## SiAs (silicon arsenide) in P3̄m1
r²SCAN results
volume: 24 Å³/atom

## BiRhNi in Pnma
r²SCAN results
volume: 16 Å³/atom

## Rh₄Li₃B₄ in P1̄
r²SCAN results
volume: 13 Å³/atom

## Tl2HgTe4 in I-42d, no spin
r2SCAN+rVV10 results
volume: 34 Å³/atom

## V₂RbSe₄ in Pnnm
r2SCAN+rVV10 results
volume: 25 Å³/atom

## Tl2CaSnTe4 in I-42m
r2SCAN+rVV10 results
volume: 34 Å³/atom

## NiVBaAs₂ in P4/nmm
r²SCAN results
volume: 21 Å³/atom

## LuNaCs₂I₆ in Fm3̄m
r2SCAN+rVV10 results
volume: 43 Å³/atom

## FeAgOBr₂ in P2₁/m
r2SCAN+U+rVV10 results
volume: 22 Å³/atom

## Ru₄ThP₁₂ in Im3̄
HSE results
volume: 15 Å³/atom

## Pd₂LaAs₂ in I4/mmm
r²SCAN results
volume: 20 Å³/atom

## ThTi2O6 in C2/m
HSE results
volume: 13 Å³/atom
observed: volume 12.86 Å³/atom (diffraction)

## TaNi3 in Pm-3m
r²SCAN results
volume: 12 Å³/atom
observed: TaNi3 (Pmmn): volume 12.34 Å³/atom (diffraction)

## WGdC₂ in Pnma
r²SCAN results
volume: 13 Å³/atom

## PtLaSb in F4̄3m
GGA-PBE results
volume: 27 Å³/atom

## Ag₂BaSiTe₄ in I4̄2m
HSEsol results
volume: 31 Å³/atom